[PBE+D3(BJ)] Mg₂AsI [R3m, no. 160]: elastic tensor component C33 = 33.24 GPa, elastic tensor component C44 = 6.12 GPa, Poisson's ratio νH in the Hill approximation = 0.334, longitudinal wave velocity of the polycrystalline aggregate = 3.425 km s⁻¹, speed of sound (shear waves, polycrystal) = 1.709 km s⁻¹, Debye temperature derived from elastic moduli = 182.4 K
[DFT-PBE] ordered Sc₀.₅Al₀.₅N [P3m1, no. 156] (remark: without LO-TO splitting): top zone-centre optical mode = 654 1/cm
[DFT-PBE] HfNbS4, sheet: density of electronic states g(E) within roughly 0.2 eV on either side of the Fermi level = 0.360 states/eV per atom
[DFT-PBE] MnS [I-4m2]: calculated band gap = 1.17 eV
[DFT-PBE] LaScTa2Se8 [Cm]: average volume per atom = 28.5 Å³/atom
[DFT-PBEsol] cubic zinc telluride, +1.6% (001) biaxial strain: ρ = 5.659 g/cc, average nearest-neighbor distance = 2.640 Å, smallest first-neighbour distance of tellurium = 2.640 Å, maximum first-shell Te–neighbour separation r_max = 2.640 Å, perpendicular strain ε⊥ along the (001) normal = -1.821 %; vs experimental value: unstrained ZnTe (sphalerite type, F-43m): density 5.641 g/cm³ (298 K, X-ray diffraction)
[SCAN] WTa [Cmmm, no. 65]: density of electronic states g(E) within roughly 0.2 eV on either side of the Fermi level = 0.728 states/eV per atom, mean magnitude of the group velocity on the Fermi surface = 6.521 10⁵ m/s
[rev-vdW-DF2] CdGeSb2Te5 [P3m1], -2.25% biaxial strain in the (0001) plane: perpendicular strain ε⊥ along the (0001) normal = 2.414 %
[EAM (force field)] Ni₃PtFe [I4mm, no. 107], -2% (001) biaxial strain: average volume per atom = 11.5 Å³/atom
[GFN1-xTB (tight binding)] hexagonal indium mononitride, pressure: 1.5 GPa (remark: without LO-TO splitting): top zone-centre optical mode = 441 1/cm; vs experimental value: InN (F-43m): highest zone-centre phonon 457 cm⁻¹ (film, Raman scattering)
[RPBE] BaSiO3 [Amm2], +2% biaxial strain in the (001) plane: average volume per atom = 14.5 Å³/atom
[DFT-r2SCAN] Pb2Se2VO8Cl [P21]: a-axis lattice constant = 8.389 Å, lattice parameter b = 5.298 Å, lattice parameter c = 10.73 Å, ρ = 5.907 g/cc, average nearest-neighbor distance = 1.905 Å, β angle of the conventional unit cell = 112.0 deg; vs experimental value: a = 8.333, b = 5.317, c = 10.71 Å (single crystal, 293 K, single-crystal X-ray diffraction, on the paper's own axes); Pb2Se2VO8Cl (monoclinic): density 5.926 g/cm³ (calculated from X-ray cell)
[DFT (LDA)] NiPtMnFe₃ [P3m1, no. 156]: ρ = 11.61 g/cc, average nearest-neighbor distance = 2.390 Å, a-axis lattice constant = 3.977 Å, lattice parameter c = 4.976 Å, ⟨d⟩ from the Mn site to its 11 NNs = 2.535 Å
[DFT-PBEsol] Hg₃CuS₄ [Pmm2, no. 25], -2% (010) biaxial strain: density of electronic states g(E) within roughly 0.2 eV on either side of the Fermi level = 0.383 states/eV per atom, E_strain = 5.431 meV/atom, ⟨σ∥⟩ (tension positive) = -1.821 GPa
[DFT-PBEsol] In3GaO6 [R3] (remark: doubtful: it includes the strain energy of another functional's geometry): enthalpy of formation = -1.68 eV per atom
[DFT-PBEsol] Pb₄Fe₃Ru [R3, no. 146], at the lattice parameters of RuFe₃Sn₄: average nearest-neighbor distance = 2.615 Å, ⟨d⟩ from the Pb site to its 13 NNs = 2.896 Å
[DFT-PBEsol] Co₇Mn [P4/mmm, no. 123]: average volume per atom = 10.3 Å³/atom
[PBE+U] VNb₂KO₇ [Pmc2₁, no. 26]: enthalpy of formation = -2.79 eV per atom
[PBE+D4] BiAuMg [P4/nmm, no. 129]: enthalpy of formation = -0.20 eV per atom
[DFT-PBE] B2 osmium monosilicide: average volume per atom = 13.0 Å³/atom; vs experimental value: OsSi (P213): volume 13.22 Å³/atom (diffraction)
[DFT-PBE] ordered PbS₀.₅Se₀.₅ [Amm2, no. 38]: calculated band gap = 0.78 eV; vs experimental value: PbS0.5Se0.5 (alloy, Fm-3m): band gap 0.33 eV (300 K)
[MACE-MPA-0 (machine-learned potential)] B1 lithium hydride, -3.6% (111) biaxial strain: E_strain = 8.823 meV/atom, ⟨σ∥⟩ (tension positive) = -5.493 GPa
[PBE+U] cuprite red copper oxide, [111] axis strained uniaxially by +3%: minimum optical phonon frequency ω_min at the Γ point (imaginary modes negative) = 56.84 1/cm
[SevenNet-l3i5 (machine-learned potential)] tantalum heminitride [P-3m1, no. 164], [0001] axis strained uniaxially by -2.4%: E_strain = 6.372 meV/atom, tension-positive uniaxial stress = -6.301 GPa
[DFT (LDA)] Mo2Fe2N [P4/mmm]: density of electronic states g(E) within roughly 0.2 eV on either side of the Fermi level = 0.948 states/eV per atom, spin polarization near EF = 27.47 %, maximum local spin moment = 0.684 μ_B
[DFT-PBEsol] Pb₆S₅Se [C2/m, no. 12], biaxially strained by +3% in the (100) plane, cell otherwise fixed (remark: doubtful: the gap is so narrow that the bands may be inverted): hole effective mass (harmonic mean over directions) = 0.133 mₑ
[DFT-PBE] Ba2HfTiO6 [P4/mmm] (remark: doubtful: the cells may differ in a second way, such as a distortion that only some of them made, so their differences needn't come from the stated change): calculated band gap = 2.47 eV; vs experimental value: BaHf0.5Ti0.5O3 (alloy, amorphous): optical gap 4.6 eV (film, spectroscopic ellipsometry)
[DFT-r2SCAN] Zr₂TiPb₃O₉ [Cmmm, no. 65], pressure: 12 GPa (remark: doubtful): hole effective mass (harmonic mean over directions) = 0.473 mₑ
[DFT-PBEsol] ordered BiSbSe₀.₅Te₂.₅ [Cm, no. 8]: enthalpy of formation = -0.18 eV per atom
[DFT-r2SCAN] B₃P₂As [Cm, no. 8] (remark: doubtful): electron effective mass = 0.34 mₑ
[SevenNet-0 (machine-learned potential)] ordered Ta₀.₅Nb₀.₅W₂ [F-43m, no. 216]: minimum optical phonon frequency ω_min at the Γ point (imaginary modes negative) = 35.25 1/cm
[DFT-r2SCAN] Sn6As3I2Cl [C2/m]: density of electronic states g(E) within roughly 0.4 eV on either side of the Fermi level = 0.109 states/eV per atom